{"formula": "zinc-blende aluminum monophosphide(110) slab", "case": "9.7 Å thick film", "xc": "HSE06", "ionization energy [eV]": 6.2}
{"formula": "A-type yttrium sesquioxide(0001) slab", "sg": "P-3m1", "case": "5.8 Å thick film", "xc": "r2SCAN", "surface energy σ [J/m²]": 0.9, "lab value": "Y2O3 (cubic, Ia-3): mean surface energy 1.66 J/m² (surface enthalpy)"}
{"formula": "CsNaCl2", "sg": "R-3m", "xc": "PBEsol+D3(BJ)", "remark": "doubtful: it includes the strain energy of another functional's geometry", "heat of formation [eV atom⁻¹]": -2.0}
{"formula": "HfTa2Si6", "case": "(001) film, about 13 Å thick ({0001} on the underlying hexagonal axes), with Sn for the outermost Si", "xc": "PBE", "remark": "doubtful", "density of states N(E) averaged over approximately E_F ± 0.2 eV [states/eV per atom]": 0.451}
{"formula": "Hf5ZrN6", "sg": "P2/m", "case": "As(N) (site 2 of 4), 1 of 12 replaced", "xc": "RPBE", "density of states N(E) averaged over approximately E_F ± 0.4 eV [states/eV per atom]": 0.289}
{"formula": "NbSnS3Se", "sg": "Cm", "case": "As(S) (site 5 of 6), 1 of 18 replaced", "xc": "r2SCAN+D3(BJ)", "energy of substitution [eV]": 1.8}
{"formula": "Al3Sb2As", "sg": "P3m1", "case": "Hg substituting for Al (next to 1 As and 3 Sb), 1 in 12", "xc": "r2SCAN+rVV10", "remark": "doubtful: it includes the strain energy of another functional's geometry", "energy of substitution [eV]": 1.4}
{"formula": "HfPtSi", "sg": "Pnma", "xc": "SevenNet-l3i5 (machine-learned potential)", "volume [Å³/atom]": 16, "lab value": "volume 15.91 Å³/atom (diffraction)"}
{"formula": "Mg2CdZnO4", "sg": "Cm", "xc": "PBE", "frequency of the lowest Γ-point optical mode (negative values denote imaginary frequencies) [cm^-1]": 78.13}
{"formula": "CoNiGe2", "sg": "Pmn2_1", "xc": "LDA", "remark": "doubtful: it includes the strain energy of another functional's geometry", "heat of formation [eV atom⁻¹]": -0.2}
{"formula": "thallium(I) metavanadate(010) slab", "sg": "Pbcm", "case": "16.4 Å thick film", "xc": "PBEsol", "surface energy σ [J/m²]": 0.2}
{"formula": "Mo3Fe3Ge2", "sg": "Pmmm", "xc": "SevenNet-0 (machine-learned potential)", "remark": "doubtful: it relaxed to a cell whose proportions differ from the given one's by over 8%", "volume [Å³/atom]": 14}
{"formula": "WGeSi", "case": "film, in (010) orientation,, ~8 Å thick ({001} of the parent tetragonal lattice), outermost Ge replaced by Ta", "xc": "r2SCAN", "workfunction [eV]": 3.5}
{"formula": "Sn2GeS2Se4", "case": "As(Se) (site 1 of 4) in a sheet, with 12.5% arsenic", "xc": "HSE06", "remark": "doubtful", "M_tot per cell [μB]": 0.000, "largest local magnetic moment (spin contribution) [μB]": 0.000}
{"formula": "Mg2PtAg", "sg": "P4/mmm", "case": "(110) surface, 4.4 Å film", "xc": "PBEsol", "surface energy σ [J/m²]": 1.1}
{"formula": "TiSnO4(100) slab", "sg": "Pmn2_1", "case": "7.7 Å thick film", "xc": "PBEsol+U", "remark": "doubtful: it includes the strain energy of another functional's geometry", "surface energy σ [J/m²]": 1.9}
{"formula": "t-zirconium(IV) oxide", "case": "P(O), 1 of 16 replaced", "xc": "vdW-DF2", "remark": "doubtful: it includes the strain energy of another functional's geometry", "energy of substitution [eV]": 8.1}
{"formula": "GeSi2N4", "sg": "P2_1/m", "case": "Sb(Ge), 1 of 4 replaced", "xc": "PBEsol", "unit-cell edge length a [Å]": 7.955, "length of lattice vector b [Å]": 2.990, "unit cell dimension c [Å]": 7.917, "average bond length at the dopant site (4 nearest neighbors) [Å]": 2.023}
{"formula": "FeNiB2(010) slab", "sg": "Amm2", "case": "8.4 Å thick film", "xc": "LDA", "workfunction [eV]": 5.2}
{"formula": "VMo3Te8", "sg": "Pm", "case": "Br(Te) (site 4 of 8), 1 of 16 replaced", "xc": "r2SCAN+D3(BJ)", "energy of substitution [eV]": -0.5}
{"formula": "hafnium zirconate", "sg": "Pc", "xc": "PBE", "theoretical maximum bandgap in the neighbourhood of the Fermi energy [eV]": 3.952, "theoretical energy of the lowest unoccupied state relative to the highest occupied state [eV]": 3.952}
{"formula": "2H-copper aluminum dioxide(11-20) slab", "case": "5.7 Å thick film", "xc": "PBEsol", "E_vac − E_CBM [eV]": 3.2}
{"formula": "half-Heusler titanium cobalt antimonide", "sg": "F-43m", "xc": "r2SCAN", "unit-cell edge length a [Å]": 5.856, "lab value": "a = 5.883 Å (C1b half-Heusler, X-ray powder diffraction)"}
{"formula": "ZrFe6Si3Ge3", "sg": "P3m1", "xc": "MACE-MPA-0 (machine-learned potential)", "remark": "not the ground state", "polycrystalline transverse sound velocity [km/s]": 3.577, "Debye temperature from elastic constants [K]": 502.1}